Computed values

Formula, Symmetry, Case, Functional, Remark, Result, expt.
MgO, P63mc, on the lattice of ZnO, PBEsol+D3(BJ), -, theoretical smallest direct gap 3.514 eV, "unstrained MgO (magnesia, Fm-3m): band gap = 7.8 eV"
rhombohedral WNiF₆, No. 148, -, WC, doubtful: the gap is so narrow that the bands may be crossed or inverted, theoretical smallest direct gap 0.101 eV, -
rhombohedral CaB₂ZrO₆, No. 167, -, SCAN+rVV10, -, theoretical smallest direct gap 5.083 eV, -
orthorhombic PtPd₂Cs₂Se₄, No. 69, -, PBE0, -, theoretical smallest direct gap 2.783 eV, -
monoclinic AlIn₃P₃As, No. 8, on the lattice of In3AlP3Sb, HISS, -, theoretical smallest direct gap 1.679 eV, -
monoclinic TiMgNa₂Te₄, No. 10, -, HISS, doubtful, theoretical smallest direct gap 0.591 eV, -
orthorhombic SiGe, No. 69, -, HSE06 hybrid DFT, -, theoretical smallest direct gap 0.775 eV, -
tetragonal Mg₂PbH₆, No. 123, -, HSE06 hybrid DFT, -, theoretical smallest direct gap 3.651 eV, -
orthorhombic AlGa₅N₆, No. 65, -2% biaxial strain in the (001) plane, optB88-vdW, -, theoretical smallest direct gap 1.544 eV, -
monoclinic HgPbSnO₂Cl₂, No. 8, -, mBEEF, -, theoretical smallest direct gap 2.721 eV, -
orthorhombic Al₂NP, No. 31, at 3 GPa, B3LYP, -, theoretical smallest direct gap 1.677 eV, -
epsilon-iron monosilicide, No. 198, -, HSE06 hybrid DFT, -, theoretical smallest direct gap 1.523 eV, "smallest direct gap = 0.08 eV (single crystal, 4.2 K, infrared reflectivity and THz spectroscopy)"
tetragonal calcium disulphide (CaS₂), No. 140, -, HSE06 hybrid DFT, -, theoretical smallest direct gap 3.033 eV, -
cubic SnPtZr, No. 216, -3% uniaxial strain along [001], DSH, -, theoretical smallest direct gap 1.665 eV, -
scheelite lutetium orthoniobate, No. 88, -, HISS, -, theoretical smallest direct gap 6.391 eV, -
tetragonal GeSi₂, No. 141, +2.4% biaxial strain in the (001) plane, HSEsol, -, theoretical smallest direct gap 0.596 eV, -
tetragonal Al₃PSb₂, No. 119, "+1% biaxial strain in the (110) plane, other dimensions held", HSE06 hybrid DFT, -, theoretical smallest direct gap 1.437 eV, -
YAl2GaN4, Pmm2, -, DFT (PBEsol), -, theoretical smallest direct gap 2.492 eV, -
Sc2InGaN4, R-3m, -, HSE12, -, theoretical smallest direct gap 3.927 eV, -
MgHgS2, R3m, on the lattice of MgCdS2, PBEsol+D3(BJ), -, theoretical smallest direct gap 0.929 eV, -
rhombohedral Lu₂MgGeO₆, No. 146, -2.4% biaxial strain in the (0001) plane, revPBE0, -, theoretical smallest direct gap 7.232 eV, -
Na2MgCdAs2, P-4m2, -, BEEF-vdW, -, theoretical smallest direct gap 0.281 eV, -
monoclinic Mg₃RbKGeP₄, No. 3, -, HSE06 hybrid DFT, -, theoretical smallest direct gap 2.031 eV, -
monoclinic AgKO₂, No. 15, +1.5% biaxial strain in the (001) plane, HSE06 hybrid DFT, -, theoretical smallest direct gap 3.214 eV, -
CO2, Cc, -, DD-RSH-CAM, -, theoretical smallest direct gap 12.71 eV, -
monoclinic Bi₂SrBaO₂Se₃, No. 8, -, HSE12s, -, theoretical smallest direct gap 1.825 eV, -
monoclinic Pb₂SrO₂I₂, No. 12, -, rVV10, -, theoretical smallest direct gap 2.401 eV, -
tetragonal Rb₂LiTeF, No. 123, -, N12-SX, -, theoretical smallest direct gap 1.577 eV, -
tetragonal TiZr₂HfO₈, No. 111, -1% biaxial strain in the (100) plane, optB86b-vdW, -, theoretical smallest direct gap 3.456 eV, -
cubic AuSrBaP, No. 216, -, r2SCAN meta-GGA, -, theoretical smallest direct gap 1.180 eV, -
rhombohedral CuKCl₂, No. 166, +2% biaxial strain in the (0001) plane, TASK, -, theoretical smallest direct gap 4.881 eV, -
rhombohedral silver indium diselenide (AgInSe₂), No. 166, +1.5% uniaxial strain along [1-100], HSE06 hybrid DFT, -, "theoretical smallest direct gap 1.064 eV; energy relative to the unstrained cell -3.211 meV/atom; uniaxial stress, positive in tension -0.052 GPa", "unstrained AgInSe2 (chalcopyrite, I-42d): band gap = 1.24 eV (300 K)"